We ran r2SCAN on the (11-20) surface of Sn2Si3C4Ge (P3m1) (3.4 Å thin film) and found that its ionization energy is 4.87 eV.

We ran HSE06@PBE on a sheet of BaCa3Bi4S8F4 (remark: doubtful) and found that its ionization energy is 5.49 eV.

When a sheet of BiSbTe3 is calculated with r2SCAN+rVV10, the ionization energy is 5.29 eV.

We ran HSEsol on the (010) surface of YScN2 (C2/m) (5.0 Å thin film) (remark: doubtful: the step to a band edge, which was taken from another method's bands, may not hold here) and found that its ionization energy is 3.42 eV.

We ran PBE on a two-dimensional structure of ordered As2Se1.5S1.5 (remark: doubtful) and found that its ionization energy is 5.79 eV.

When GeSe (orthorhombic (GeS-type, Pnma)) is measured, the ionisation energy is 5.47 eV (photoemission). When a sheet of α-GeSe (Pnma) (3 layers) is calculated with PBE, the ionization energy is 4.48 eV.

When the (10-10) surface of ordered Cd0.5Zn0.5S (P63mc) (6.9 Å thin film) is calculated with HSE06, the ionization energy is 6.41 eV.

We ran r2SCAN on the (100) surface of rutile GeO2 (P42/mnm) (17.7 Å film) and found that its ionization energy is 8.71 eV.

We ran PBE on a two-dimensional structure of GeBiSbTe4 (remark: doubtful) and found that its ionization energy is 5.00 eV.

When a film, in (110) orientation, of SnPbS2 (approximately 12 Å thick, {100} in cubic notation) is calculated with HSE06@PBE, the ionization energy is 4.48 eV.

We ran PBE0@PBE on a sheet of SnPtS4 (P2/m) (1 layer) and found that its ionization energy is 7.08 eV.

We ran HSE06@PBE on a two-dimensional structure of alpha-PtO2 (P-3m1) (5L) and found that its ionization energy is 8.08 eV.